| Compound | Symmetry | Case | Method | Remark | Result | measured |
|---|---|---|---|---|---|---|
| Cl1 Cu1 O2 Ra2 | R-3m | - | r²SCAN+U+rVV10 | - | shear modulus 13 GPa; Young's modulus 35 GPa | - |
| ordered Ga0.25Al0.75As | P-43m | - | first-order quasi-harmonic phonons in HSE06 (with r²SCAN's k-mesh correction) | - | share of the positive part of the expansion at 300 K that modes with a negative Grüneisen parameter cancel, by HSE06 19 % | - |
| ordered CuIn0.5Al0.5Se1.5S0.5 | P1 | - | derived from AMSET without the carriers' screening of phonons (r²SCAN's bands fitted to HSE06's, with spin-orbit coupling), and from the phonons' Boltzmann equation (r²SCAN) | - | peak figure of merit with holes at 600 K for the lattice scaled from 300 K 0.422 | - |
| Sb2 Sn2 Te5 | P-3m1 | - | HSE06 hybrid DFT | - | volume 33.4 Å³/atom | - |
| As2 Cs2 Si1 | Ibam | temperature: 300 | DFT (PBEsol) | - | lattice thermal conductivity in its best direction at 300 K by the Boltzmann equation in PBEsol 1.85 W/(m K); mean lattice thermal conductivity with one isotope of each element at 300 K by the Boltzmann equation in PBEsol 0.91 W/(m K); share of the heat-carrying phonons' scattering that is by four-phonon collisions at 300 K by the Boltzmann equation in PBEsol 12.0 %; free path beyond which half of the heat is carried at 300 K by the Boltzmann equation in PBEsol 9.1 nm; lattice thermal conductivity along a at 300 K by the Boltzmann equation in PBEsol 0.48 W/(m K); lattice thermal conductivity along b at 300 K by the Boltzmann equation in PBEsol 0.37 W/(m K) | - |
| Fe1 O1 | C2/c | temperature: 300 | HSE06 hybrid DFT | without scattering by spins | lattice thermal conductivity in its best direction at 300 K by the Boltzmann equation in HSE06 9.40 W/(m K); mean lattice thermal conductivity with one isotope of each element at 300 K by the Boltzmann equation in HSE06 8.17 W/(m K); lattice thermal conductivity along a at 300 K by the Boltzmann equation in HSE06 8.09 W/(m K); lattice thermal conductivity along b at 300 K by the Boltzmann equation in HSE06 8.96 W/(m K); lattice thermal conductivity along c at 300 K by the Boltzmann equation in HSE06 6.37 W/(m K) | Fe1 O1 (Fm-3m): thermal conductivity 2.3 W/(m K) (polycrystal, 298 K, laser flash); Fe1 O1 (wustite, Fm-3m): thermal conductivity 10 W/(m K) (296 K) |
| Ce1 Mg1 N1 Sb1 | P4/nmm | - | r²SCAN+rVV10 | - | shear modulus 39 GPa; Young's modulus 98 GPa | - |
| Er4 Ga1 S2 | Cmcm | - | DFT (PBEsol) | - | resistivity at 300 K of a square wire 8 nm wide 69.2 μΩ cm | - |
| Hf5 N2 | C2/c | - | r2SCAN meta-GGA | - | shear modulus 88 GPa; Young's modulus 226 GPa | - |
| Mg3CdO4 | Cm | - | r2SCAN meta-GGA | - | lattice thermal conductivity in its best direction at 300 K by the Boltzmann equation in r2SCAN 28.37 W/(m K) | - |
| Cu1 In2 Sm1(116) slab | I4/mmm | - | r2SCAN meta-GGA | - | surface energy 1.09 J/m2 | - |
| Li1 Na1 Te1 | Pnma | - | a photodiode's simulation (drift-diffusion, with HSE06's gap and AMSET on r²SCAN's bands) | - | photodiode bandwidth 1.93 GHz; bandwidth-efficiency product 1.37 GHz; saturation current density 367.0 A/cm²; quantum efficiency at 355 nm 71 % | - |